DFT results

WMo3S8 (Cm), +2% uniaxial strain along [010] by vdW-DF-cx => theoretical minimum direct band gap 1.247 eV
rhombohedral LiPd₄AgAl₂ (R-3m, No. 166) by DFT-PBEsol => V/N 14.1 Å3/atom
monoclinic Mg₂CdZnO₄ (Pm, No. 6) by MACE-MPA-0 (machine-learned potential) => ΔHf -2.04 eV/atom
hexagonal Ga₂TeSe (P-6m2, No. 187) by PET-OMat-S+D3(BJ) (machine-learned potential) => ΔHf -0.41 eV/atom
Al3P2As (I-4m2) by DFT-PBE => minimum optical phonon frequency ω_min at the Γ point (imaginary modes negative) 106.7 cm⁻¹, average electronic part of the relative permittivity 8.598
cubic CsPbI₃ (Pm-3m, No. 221) by DFT-PBE => B0 15 GPa [measured: CsPbI3 (orthorhombic Pnma): bulk modulus 27.7 GPa (298 K, synchrotron XRD)]
Ni3Pd3Sn2 (Pmm2), on the lattice of Ni3Cu3Sn2 by optB88-vdW => D(E) averaged from about 0.2 eV below to about 0.2 eV above EF 0.507 states/eV per atom
trigonal SiH (P-3m1, No. 164), -3% biaxial strain in the (0001) plane by DFT-r2SCAN => theoretical minimum direct band gap 2.522 eV
monoclinic SnSi₃O₈ (C2, No. 5), -1.5% uniaxial strain along [010] by DFT-PBEsol (remark: doubtful) => directionally averaged hole effective mass (harmonic mean) 3.863 m_e
δ-WN by DFT-PBEsol => V/N 10.1 Å3/atom [measured: volume 10.23 Å³/atom (diffraction)]
tetragonal Al₂O₂Se (I4/mmm, No. 139) by DFT-PBE => ΔHf -1.81 eV/atom
YAg2Al3 (P6/mmm) by DFT (LDA) => D(E) averaged from about 0.4 eV below to about 0.4 eV above EF 0.403 states/eV per atom
tetragonal NdMn₂Si₂ (I4/mmm, No. 139), -2% uniaxial strain along [001] by PET-OMat-S (machine-learned potential) => V/N 16.4 Å3/atom [measured: unstrained NdMn2Si2 (I4/mmm): volume 16.98 Å³/atom (diffraction)]
monoclinic TaNb₃Te₈ (P2/m, No. 10) by PBE+D3(BJ) => density 7.989 g cm⁻³, mean NN distance 2.789 angstrom, a-axis lattice constant 6.239 angstrom, b-axis lattice constant 3.596 angstrom, lattice parameter c 13.86 angstrom, angle β between the conventional lattice vectors a and c 98.41 °
SiCO4 (Cmmm) by SCAN => effective mass of electrons 0.55 m_e
orthorhombic Ta₃Al₅ (Pmmm, No. 47), +3.6% shear strain between [010] and [100] by PET-OMAD-S (machine-learned potential) => E(ε) − E(0) 7.328 meV/atom, τ_shear 4.107 GPa
orthorhombic MgZnGeO₄ (I2₁2₁2₁, No. 24), +2.4% uniaxial strain along [010] by rigid-ion Morse (force field) => E(ε) − E(0) 1.001 meV/atom, uniaxial tensile stress (negative in compression) 1.132 GPa
orthorhombic Pb₂BiTaO₆ (Amm2, No. 38), +3% biaxial strain in the (100) plane by DFT-PBEsol => E(ε) − E(0) 6.894 meV/atom, half-trace of the in-plane stress tensor (compression negative) 2.318 GPa
InGaSeTe, sheet by DFT (LDA) (remark: doubtful) => VBM depth below vacuum 5.08 eV
Heusler Co2MnGa (Fm-3m), -1.5% uniaxial strain along [110] by MACE-MPA-0 (machine-learned potential) => E(ε) − E(0) 1.995 meV/atom, uniaxial tensile stress (negative in compression) -3.536 GPa
tetragonal HfZrO₄ (P-42₁m, No. 113) by DFT-r2SCAN => V/N 12.6 Å3/atom
Hg2STe (P-4m2), -1% biaxial strain in the (001) plane by DFT-PBE => theoretical energy gap 0.00 eV
half-Heusler YPdBi, +3% uniaxial strain along [110], other dimensions held by DFT-PBE => E(ε) − E(0) 7.965 meV/atom, uniaxial tensile stress (negative in compression) 3.591 GPa
tetragonal NiCuAl (I4mm, No. 107) by RPBE => D(E) averaged from about 0.2 eV below to about 0.2 eV above EF 0.446 states/eV per atom, average Fermi velocity 6.516 10⁵ m/s
MoWTe4 (P-6m2) by rev-vdW-DF2 => density 8.602 g cm⁻³, mean NN distance 2.734 angstrom, a-axis lattice constant 3.535 angstrom, lattice parameter c 14.09 angstrom, mean bond length between the Te site and its 3 nearest neighbours 2.734 angstrom
trigonal MoSi₃C₄ (P3m1, No. 156) by r2SCAN+rVV10 (remark: doubtful: it includes the strain energy of another functional's geometry) => ΔHf -0.06 eV/atom
InYAl2N4 (P-42m) by PBE0@PBE => theoretical minimum direct band gap 3.758 eV
rhombohedral SnZr₅N₈ (R-3m, No. 166) by MACE-MPA-0 (machine-learned potential) => V/N 13.8 Å3/atom
Rb4PtNiH4 (P4/mmm) by DFT-PBE (remark: doubtful: the gap is so narrow that the bands may be inverted) => effective mass of electrons 0.28 m_e
W3Mo2 (C2/m), -0.8% biaxial strain in the (001) plane by PET-OMat-S (machine-learned potential) => V/N 15.9 Å3/atom
monoclinic FePtB (Cm, No. 8) by MACE-MPA-0 (machine-learned potential) => V/N 11.1 Å3/atom
monoclinic In₄Ga₂P₅As (Pm, No. 6) by DFT-PBE => ΔHf -0.27 eV/atom